Hf2TiVN4 (Cmmm), +1% biaxial strain in the (001) plane by PBEsol => volume per atom 10.5 A^3/atom
AgCuS (Pnma) by PBE (remark: doubtful) => m<sub>e</sub>* 1.00 m0
zinc blende ZnS (F-43m), (110)-plane biaxial strain: -1.5% by PBEsol => D<sub>calc</sub> 4.284 g/cm³, average nearest-neighbor distance 2.302 Å, shortest center-to-vertex distance in the S coordination polyhedron 2.302 Å, longest S bond length in the first coordination shell 2.312 Å, lattice strain Δd/d<sub>0</sub> of the (110) planes 1.192 % [experimental value: unstrained ZnS (β, F-43m): density 4.09 g/cm³ (300 K)]
VSSe (P3m1) by r2SCAN (remark: doubtful: it includes the strain energy of another functional's geometry) => formation energy -0.90 eV atom⁻¹
LaSb<sub>5</sub>O<sub>12</sub> (R-3m) by PBEsol => volume per atom 14.2 A^3/atom [experimental value: volume 13.96 Å³/atom (293 K, diffraction)]
Lu2Fe2O5 (Pbam) by PBE+U => formation energy -2.69 eV atom⁻¹
CaPbZr<sub>2</sub>O<sub>6</sub> (Pmm2) by LDA (remark: doubtful) => hole effective mass (harmonic mean over directions) 2.507 m0
vacancy-ordered double perovskite rubidium hexachloropalladate by PBE => m<sub>e</sub>* 0.86 m0
IrPtSi2 (Pmn21) by r2SCAN => DOS within ~0.2 eV of E<sub>F</sub> 0.124 states/eV per atom
ZrVAs<sub>2</sub>Cl<sub>2</sub>, 2D sheet by AM05 (remark: doubtful: it includes the strain energy of another functional's geometry) => formation energy -0.73 eV atom⁻¹
TlBiS<sub>2</sub> (thallium bismuth sulfide) (R-3m) by PBE0@PBE => calculated smallest valence-to-conduction band gap at the same k-point 1.455 eV [experimental value: band gap 0.4 eV]
Al5PAs4 (R3m) by r²SCAN+D3(BJ) => hole effective mass (harmonic mean over directions) 0.307 m0
Ag<sub>3</sub>NbS<sub>4</sub> (P-43m) by PBE0 => calculated smallest valence-to-conduction band gap at the same k-point 3.631 eV
CsPbBr<sub>2</sub>I (Amm2), +3% strain along the [100] axis, no transverse cell relaxation by PBE => hole effective mass (harmonic mean over directions) 0.191 m0
B2 TiFe by LDA (remark: without LO-TO splitting) => highest phonon wavenumber at q = 0 (without LO–TO splitting) 250 cm^-1
GeHfO<sub>4</sub> (P6<sub>3</sub>mc), P3m1 ordered phase, 100% dissimilar pairs by PBEsol => energy difference ΔE with respect to the P-6m2 ordered configuration -18.67 meV per atom